At the PBE0 level, Na substituting for Sr in SrInAs (P3m1) (16.7% Na) (remark: doubtful) shows a net spin magnetic moment per cell of 0.500 Bohr magnetons and a maximum local spin moment of 0.025 Bohr magnetons.
At the DFT-PBEsol level, the (100) surface of MgZn4S5 (I-4) (8.6 Å film) shows an electron affinity of 4.32 eV.
According to PBE+D3(BJ), a 2D sheet of ordered BiSbSe₀.₅Te₂.₅ (Cm) (thickness 1 layer) has an energy of cleavage of 0.44 J m-2.
At the AM05 level, a neutral Ir vacancy in fcc Ir (Fm-3m) (36-atom cell) shows a D(E) averaged from about 0.4 eV below to about 0.4 eV above E_F of 1.007 states/eV per atom.
At the PBE+D3(BJ) level, P substituting for S (site 2 of 3) in NbWS3Se (Pmm2) (8.33% P) shows a lattice parameter a of 3.266 Å, a cell parameter along the b axis of 12.05 Å, a length of lattice vector c of 5.660 Å, a mean dopant–neighbour distance over the 3 closest atoms of 2.438 Å and a per-atom volume change ΔV/V_0 of -0.457 %.
According to DFT-r2SCAN, a (001) slab of β-Ga₂O₃ (C2/m) (22.3 Å thick film) has an ionization potential of 7.06 eV.
At the DFT-PBE level, theta-Al₂O₃ shows an atomic volume of 9.7 Å^3/atom. Experimentally, Al2O3 (C2/m) has a volume of 9.37 Å³/atom (diffraction).
According to DFT (LDA), a (110) slab of chalcopyrite AgInSe₂ (8.6 Å thick film) has a surface energy γ of 0.43 J m-2.
At the DFT-PBE level, neutral antisite vanadium on the W sublattice in WVS₄ (P6̄m2) (24-atom supercell, referenced to the pure elements) (remark: doubtful: it includes the strain energy of another functional's geometry) shows a formation enthalpy of -0.09 eV.
At the DFT-PBEsol level, a neutral P vacancy defect (Vac_P) (site 3 of 3) in In₇P₅As₂ (P1) (28-site supercell) shows a theoretical energy gap between occupied and unoccupied states of 0.000 eV.
At the PBE+D3 level, a (010) slab of SbPO₄ (P2₁/m) (7.3 Å thick film) (remark: doubtful: it includes the strain energy of another functional's geometry) shows a surface energy γ of 0.37 J m-2.
At the DFT-PBEsol level, a (100) slab of NiCu (C2/m) (4.0 Å thick film) shows a net magnetization of 0.21 μB per atom.
According to PBE+D3(BJ), a 2D sheet of Bi₃SbTe₆ (Cm) (number of layers: 2) has an energy of cleavage of 0.46 J m-2.
According to PET-MAD-S 1.6 (machine-learned potential), the (101) surface of φ-AgIn2 (I4/mcm) (11.1 Å film) has a surface energy γ of 0.56 J m-2.
According to PBE+D4, a (0001) slab of hexagonal La₂O₃ (P3̄m1) (6.2 Å thick film) has an ionization potential of 5.62 eV.
At the DFT-PBEsol level, C replacing N (C_N) (site 2 of 4) in α-Si₃N₄ (1/16 substitution) (remark: doubtful) shows a net spin magnetic moment per cell of 0.500 Bohr magnetons and a maximum local spin moment of 0.190 Bohr magnetons.